First-principles data

| formula | space group | system | functional | result | measured |
|---|---|---|---|---|---|
| ThCr2Si2-type BaPd2As2 | I4/mmm | - | DFT (r2SCAN) | density 7.765 g/cm³; mean distance to the nearest neighbour 2.753 Å; lattice constant a 4.494 Å; lattice constant c 10.59 Å; mean distance from the Ba site to its 16 nearest neighbours 3.471 Å | a = 4.486, c = 10.315 Å (high-temperature form, ThCr2Si2 type) |
| NbC | P-6m2 | - | DFT (PBEsol) | density 7.675 g/cm³; mean distance to the nearest neighbour 2.258 Å; lattice constant a 3.029 Å; lattice constant c 2.856 Å; mean distance from the Nb site to its 6 nearest neighbours 2.258 Å | NbC (rock-salt, Fm-3m): density = 7.6 g/cm³ |
| hcp Y | P63/mmc | - | DFT (PBEsol) | density 4.724 g/cm³; mean distance to the nearest neighbour 3.480 Å; lattice constant a 3.594 Å; lattice constant c 5.589 Å; mean distance from the Y site to its 12 nearest neighbours 3.537 Å | density = 4.47 g/cm³ (hcp, 298 K), a = 3.636, c = 5.761 Å (hcp) |
| wurtzite InN | P63mc | - | DFT (PBEsol) | density 6.946 g/cm³; mean distance to the nearest neighbour 2.153 Å; lattice constant a 3.531 Å; lattice constant c 5.703 Å; mean distance from the In site to its 4 nearest neighbours 2.155 Å | density = 6.88 g/cm³, a = 3.544, c = 5.718 Å (wurtzite) |
| Li2CuPb | F-43m, no. 216 | - | DFT (PBEsol) | density 7.373 g/cm³; mean distance to the nearest neighbour 2.751 Å; lattice constant a 6.353 Å; mean distance from the Pb site to its 8 nearest neighbours 2.751 Å | - |
| AlB2-type zirconium diboride | - | - | DFT (PBEsol) | density 6.199 g/cm³; mean distance to the nearest neighbour 2.057 Å; lattice constant a 3.154 Å; lattice constant c 3.508 Å; mean distance from the Zr site to its 12 nearest neighbours 2.528 Å | density = 6.17 g/cm³ (298 K), a = 3.169, c = 3.532 Å (C32) |
| rock-salt CsCl | Fm-3m | - | DFT (PBEsol) | density 3.402 g/cm³; mean distance to the nearest neighbour 3.451 Å; lattice constant a 6.901 Å; mean distance from the Cl site to its 6 nearest neighbours 3.451 Å | density = 3.23 g/cm³ (halite type, high-temperature phase), a = 7.034 Å (rock-salt) |
| HfRuPtSi2 | I-4m2, no. 119 | - | DFT (PBEsol) | density 11.58 g/cm³; mean distance to the nearest neighbour 2.457 Å; lattice constant a 3.929 Å; lattice constant c 9.862 Å; mean distance from the Hf site to its 16 nearest neighbours 3.077 Å | - |
| Zn2SeO | P-4m2 | - | DFT (PBEsol) | density 5.695 g/cm³; mean distance to the nearest neighbour 2.134 Å; mean distance from Se to its 4 nearest neighbours 2.388 Å; mean distance from O to its 4 nearest neighbours 2.049 Å | - |
| ordered Ta0.75Nb0.25C | P4/mmm, no. 123 | - | DFT (PBEsol) | density 12.93 g/cm³; mean distance to the nearest neighbour 2.213 Å; lattice constant a 3.144 Å; lattice constant c 8.879 Å; mean distance from the Nb site to its 6 nearest neighbours 2.225 Å | - |
| rock-salt LaP | Fm-3m | -1.5% uniaxial strain along [001] | DFT (r2SCAN) | density 5.095 g/cm³; mean distance to the nearest neighbour 2.990 Å; shortest distance from P to its first shell of neighbours 2.990 Å; longest distance from P to its first shell of neighbours 3.043 Å; mean transverse strain 0.233 % | unstrained LaP (Fm-3m): density = 5.22 g/cm³ |
| FeSeS | P21212, no. 18 | 2/2 superlattice | DFT (PBEsol) | density 6.365 g/cm³; mean distance to the nearest neighbour 2.236 Å; lattice constant a 4.566 Å; lattice constant b 5.531 Å; lattice constant c 6.895 Å; mean distance from Se to its 4 nearest neighbours 2.350 Å | - |
| triniobium aluminide (Nb3Al) | Immm, no. 71 | - | DFT (r2SCAN) | density 7.196 g/cm³; mean distance to the nearest neighbour 2.787 Å; lattice constant a 3.526 Å; lattice constant b 4.549 Å; lattice constant c 8.797 Å; mean distance from the Nb site to its first shell of neighbours 2.988 Å | Nb3Al (A15, Pm-3n): density = 7.3 g/cm³ |
| RuPtAgGa | F-43m, no. 216 | - | DFT (PBEsol) | density 13.41 g/cm³; mean distance to the nearest neighbour 2.671 Å; lattice constant a 6.168 Å; mean distance from the Ga site to its 8 nearest neighbours 2.671 Å | - |
| ordered Sr0.75Ca0.25F2 | Pm-3m, no. 221 | - | DFT (PBEsol) | density 4.112 g/cm³; mean distance to the nearest neighbour 2.421 Å; lattice constant a 5.685 Å; mean distance from Ca to its 8 nearest neighbours 2.401 Å; mean distance from Sr to its 8 nearest neighbours 2.482 Å | - |
| K2NiF4-type K2MgF4 | - | - | DFT (r2SCAN) | density 2.898 g/cm³; mean distance to the nearest neighbour 2.166 Å; lattice constant a 3.949 Å; lattice constant c 13.12 Å; mean distance from the F site to its first shell of neighbours 1.981 Å | density = 2.88 g/cm³ (pycnometry), a = 3.995 Å (K2NiF4 type) |
| Cu3Au-type PdCu3 | - | under biaxial strain of +0.8% in the (001) plane | DFT (PBEsol) | density 10.06 g/cm³; mean distance to the nearest neighbour 2.580 Å; shortest distance from Cu to its first shell of neighbours 2.580 Å; longest distance from Cu to its first shell of neighbours 2.604 Å; strain normal to the (001) plane -1.101 % | - |
| IrAgCu2 | P3m1, no. 156 | - | DFT (PBEsol) | density 13.12 g/cm³; mean distance to the nearest neighbour 2.574 Å; lattice constant a 2.672 Å; lattice constant c 8.748 Å; mean distance from the Ir site to its 12 nearest neighbours 2.712 Å | - |
| ScGaN2 | P-4m2 | - | DFT (PBEsol) | density 4.633 g/cm³; mean distance to the nearest neighbour 2.005 Å; lattice constant a 3.309 Å; lattice constant c 4.671 Å; mean distance from the Ga site to its 4 nearest neighbours 1.984 Å | - |
| sphalerite-type cadmium selenide | - | under biaxial strain of +0.5% in the (001) plane | DFT (PBEsol) | density 5.636 g/cm³; mean distance to the nearest neighbour 2.636 Å; shortest distance from Se to its first shell of neighbours 2.636 Å; longest distance from Se to its first shell of neighbours 2.636 Å; strain normal to the (001) plane -0.733 % | unstrained CdSe (zincblende, F-43m): density = 5.74 g/cm³ (300 K) |
| face-centered cubic platinum | - | under biaxial strain of +1.2% in the (001) plane | DFT (PBEsol) | density 21.39 g/cm³; mean distance to the nearest neighbour 2.764 Å; shortest distance from Pt to its first shell of neighbours 2.764 Å; longest distance from Pt to its first shell of neighbours 2.804 Å; strain normal to the (001) plane -1.661 % | unstrained Pt (Fm-3m): density = 21.4 g/cm³ (at STP) |
| SrPb3Se4 | Pm-3m | - | DFT (PBEsol) | density 7.397 g/cm³; mean distance to the nearest neighbour 3.064 Å; lattice constant a 6.128 Å; mean distance from Sr to its 6 nearest neighbours 3.064 Å; mean distance from Pb to its 6 nearest neighbours 3.064 Å | - |
| beryllium oxide (BeO) | F-43m, no. 216 | - | DFT (PBEsol) | density 3.044 g/cm³; mean distance to the nearest neighbour 1.642 Å; lattice constant a 3.793 Å; shortest distance from Be to another atom 1.642 Å | BeO (wurtzite, P63mc): density = 3.02 g/cm³ (ceramic, 298 K) |
| MoSi2-type AlAu2 | - | - | DFT (PBEsol) | density 14.44 g/cm³; mean distance to the nearest neighbour 2.722 Å; lattice constant a 3.323 Å; lattice constant c 8.765 Å; mean distance from the Al site to its 10 nearest neighbours 2.779 Å | - |
| ZrSiTe | P4/nmm | - | DFT (PBEsol) | density 6.557 g/cm³; mean distance to the nearest neighbour 2.770 Å; lattice constant a 3.694 Å; lattice constant c 9.164 Å; mean distance from the Te site to its 5 nearest neighbours 3.032 Å | density = 6.309 g/cm³ (tetragonal, X-ray density from lattice parameters), a = 3.697, c = 9.508 Å (295 K, diffraction) |
| MoRuRhAl | P4mm, no. 99 | - | DFT (r2SCAN) | density 9.765 g/cm³; mean distance to the nearest neighbour 2.592 Å; lattice constant a 2.864 Å; lattice constant c 6.779 Å; mean distance from the Mo site to its 14 nearest neighbours 2.855 Å | - |
| zinc-blende AlAs | F-43m | -1.6% biaxial strain in the (110) plane | DFT (PBEsol) | density 3.786 g/cm³; mean distance to the nearest neighbour 2.432 Å; shortest distance from Al to its first shell of neighbours 2.432 Å; longest distance from Al to its first shell of neighbours 2.448 Å; strain normal to the (110) plane 1.077 % | unstrained AlAs (zincblende, F-43m): density = 3.76 g/cm³ |
| ZrIn | P4/nmm, no. 129 | - | DFT (PBEsol) | density 7.640 g/cm³; mean distance to the nearest neighbour 2.981 Å; lattice constant a 3.813 Å; lattice constant c 6.159 Å; mean distance from the In site to its 14 nearest neighbours 3.318 Å | - |
| YCo2Si2 | I4/mmm, no. 139 | - | DFT (PBEsol) | density 6.148 g/cm³; mean distance to the nearest neighbour 2.394 Å; lattice constant a 3.833 Å; lattice constant c 9.671 Å; mean distance from the Co site to its 4 nearest neighbours 2.247 Å | a = 3.888, c = 9.734 Å (powder, X-ray diffraction) |
| CsCl-type PdMg | Pm-3m | - | DFT (PBEsol) | density 6.979 g/cm³; mean distance to the nearest neighbour 2.724 Å; lattice constant a 3.145 Å; mean distance from the Mg site to its 8 nearest neighbours 2.724 Å | a = 3.17 Å (B2) |
| ZrHfC | R3m, no. 160 | - | DFT (PBEsol) | density 9.541 g/cm³; mean distance to the nearest neighbour 2.260 Å; lattice constant a 3.278 Å; lattice constant c 15.81 Å; mean distance from the Hf site to its 3 nearest neighbours 2.246 Å | - |
| Na | Fm-3m | - | DFT (PBEsol) | density 1.051 g/cm³; mean distance to the nearest neighbour 3.718 Å; lattice constant a 5.257 Å; shortest distance from Na to another atom 3.718 Å | a = 5.35 Å (fcc, 78 K, induced by deformation at -253 C); Na (bcc, Im-3m): density = 0.97 g/cm³ |